Crystal & Space group & Case & Functional & Remark & Computed smallest direct gap [eV] & measured \\
\hline
AuCuBr$_2$ & R3m & 1.5 GPa & DFT (PBE) & doubtful: the gap is so narrow that the bands may be crossed or inverted & 0.087 & - \\
ordered Sn$_{0.5}$Ge$_{0.5}$S$_{1.5}$Se$_{0.5}$ & P1 & biaxially strained by -1.5% in the (001) plane & HSE06@PBE & - & 2.848 & - \\
SnSi5C6 & P3m1 & -3.6% biaxial strain in the (10-10) plane & DFT-LDA & - & 2.313 & - \\
ordered Mg$_{0.2}$Zn$_{0.8}$O & P3m1 & under biaxial strain of +1% in the (0001) plane, other dimensions fixed & DFT (PBEsol) & - & 0.890 & Mg0.2Zn0.8O (alloy, Fm-3m): smallest direct gap 4.73 eV (film, abstract says band gap) \\